Simulation summary

We ran GW (G0W0 from PBE) on CdI2-type MgI$_2$ ((0001) biaxial strain, ε = -1.6%) and found that its calculated lowest direct band-gap energy E$_{dir}$ is 5.522 eV.
We ran PBEsol on cubic Sn$_3$Cu (Pm-3m, #221) and found that its density is 7.723 g/cc, its mean distance to the closest neighbouring atom is 3.172 Å, its unit-cell edge length a is 4.485 Å and its shortest interatomic distance involving Sn is 3.172 Å.
Experimentally, NbScBa2O6 (Fm-3m) has a = 8.234 Å (X-ray powder diffraction). When double perovskite NbScBa$_2$O$_6$ is calculated with PBEsol, the unit-cell edge length a is 8.191 Å, the density is 6.146 g/cc and the mean distance to the closest neighbouring atom is 2.184 Å.
When trigonal TiO$_2$ (P3$_1$21, #152) is calculated with PBEsol, the ω$_{max}$(Γ) of the simulation cell is 975.1 cm⁻¹ and the relative energy E$_{rel}$ (reference: P6222 structure) is 0.02 meV/atom.
As measured, NbLiO3 (R-3) at ambient pressure has a highest zone-centre phonon of 738 cm⁻¹ (powder, Raman scattering). When ilmenite-type NbLiO$_3$ (under 12 GPa) is calculated with PET-OMAD-S (machine-learned potential) (remark: without LO-TO splitting), the maximum zone-center phonon frequency (no LO-TO splitting) is 785 cm⁻¹.
We ran PBEsol on cubic Ag2O (Pn-3m) (+2.4% shear strain between [001] and [110]) and found that its energy difference ΔE with respect to the unstrained lattice is -0.137 meV/atom and its shearing stress is -0.079 GPa.
When cubic SnRh$_2$Li (Fm-3m, #225) is calculated with PBEsol, the formation energy per atom is -0.56 eV per atom.
We ran HSE06@PBE on HfZrO4 (Pmmn) (+6.75% shear strain between [100] and [001]) and found that its calculated bandgap is 6.29 eV.
We ran PET-OMat-S (machine-learned potential) on tetragonal Sn$_2$GeC (P-4m2, #115) (under 6 GPa) and found that its cell volume per atom is 21.0 A^3/atom.
When Ba3Ti2SnO9 (Pmm2) (+1.6% uniaxial strain along [100]) is calculated with PBE, the unit-cell edge length a is 4.142 Å, the b is 12.11 Å, the c-axis lattice parameter is 4.177 Å, the density is 6.106 g/cc, the mean distance to the closest neighbouring atom is 2.139 Å and the minimum distance from Sn to its nearest neighbors is 2.071 Å.
When hexagonal ReTaS$_2$Se$_2$ (P-6m2, #187) is calculated with r2SCAN, the density of states N(E) averaged over approximately E$_F$ ± 0.2 eV is 0.679 states/eV per atom.
When orthorhombic PbZnS$_2$ (Pmmn, #59) is calculated with LDA, the calculated bandgap is 0.24 eV.